Calculated properties

## IrPt (R-3m, no. 166)
DFT (r2SCAN) results
average volume per atom: 15 Å3/atom

## La4Si3O12 (R-3, no. 148)
DFT (PBE) results
average volume per atom: 11 Å3/atom

## Sn3GeO8 (I-42m), at 10 GPa
DFT (PBEsol) results
average volume per atom: 10 Å3/atom

## YNi2Ge2 (I4/mmm, no. 139)
DFT (PBEsol) results
average volume per atom: 16 Å3/atom

## SnSi11 (P3m1, no. 156), biaxially strained by -0.75% in the (0001) plane
PET-OMat-S (machine-learned potential) results
average volume per atom: 21 Å3/atom

## Nb3W3C5 (Cm, no. 8), +1.6% strain applied along the [100] axis
PET-OMat-S (machine-learned potential) results
average volume per atom: 12 Å3/atom

## ordered NiGe0.25Si0.75 (P2_1/m, no. 11)
SevenNet-0 (machine-learned potential) results
average volume per atom: 13 Å3/atom

## Cs-I
rev-vdW-DF2 results
average volume per atom: 103 Å3/atom
expt.: volume = 110.45 Å³/atom (5 K, diffraction)

## Na2O (Pn-3m, no. 224)
SevenNet-0 (machine-learned potential) results
average volume per atom: 21 Å3/atom
expt.: Na2O (Fm-3m): volume = 14.25 Å³/atom (diffraction)

## ZrCuInBi (P4/nmm, no. 129), biaxially strained by -1% in the (001) plane
DFT (PBE) results
average volume per atom: 21 Å3/atom

## Janus SnSSe, pressure: 2 GPa
PBE+D3(BJ) results
average volume per atom: 23 Å3/atom

## 4H-SiC, +1% strain applied along the [0001] axis
Vashishta (force field) results
average volume per atom: 10 Å3/atom
expt.: unstrained SiC (27-layer polytype, R3m): volume = 10.34 Å³/atom (diffraction)

## ordered NbAs0.5P0.5 (Imm2, no. 44), biaxially strained by +1.6% in the (001) plane
vdW-DF-C09 results
average volume per atom: 17 Å3/atom

## In3PAs2 (Imm2, no. 44)
DFT (PBE) results
average volume per atom: 29 Å3/atom

## ordered In0.4Al0.6As (R3m, no. 160)
PET-OMat-S (machine-learned potential) results
average volume per atom: 26 Å3/atom

## Ti2MoCN2 (Imm2)
DFT (PBE) results
average volume per atom: 10 Å3/atom

## TaVCo (Amm2, no. 38)
DFT (PBE) results
average volume per atom: 14 Å3/atom

## ZnIn (C2/m)
DFT (PBE) results
average volume per atom: 22 Å3/atom

## Mg2SiGeO6 (R3), +1.5% biaxial strain in the (0001) plane
rigid-ion Morse (force field) results
average volume per atom: 10 Å3/atom

## spinel MgGa2O4 (Fd-3m, no. 227), pressure: 6 GPa
DFT (PBEsol) results
average volume per atom: 10 Å3/atom

## olivine-type LiCdPO4, -1.5% strain applied along the [100] axis
PET-OMAD-S (machine-learned potential) results
average volume per atom: 12 Å3/atom
expt.: unstrained LiCdPO4 (Pna21): volume = 11.54 Å³/atom (diffraction)

## ordered Cd0.5Zn0.5S0.5Se0.5 (Pmm2, no. 25), -0.8% strain applied along the [001] axis
Stillinger-Weber (force field) results
average volume per atom: 24 Å3/atom

## Sn2Ge5Pb (R3m, no. 160)
PET-OMat-S (machine-learned potential) results
average volume per atom: 29 Å3/atom

## ordered Hf0.5Zr0.5O2 (Pmn2_1, no. 31), pressure: 2 GPa
PET-OMat-S (machine-learned potential) results
average volume per atom: 13 Å3/atom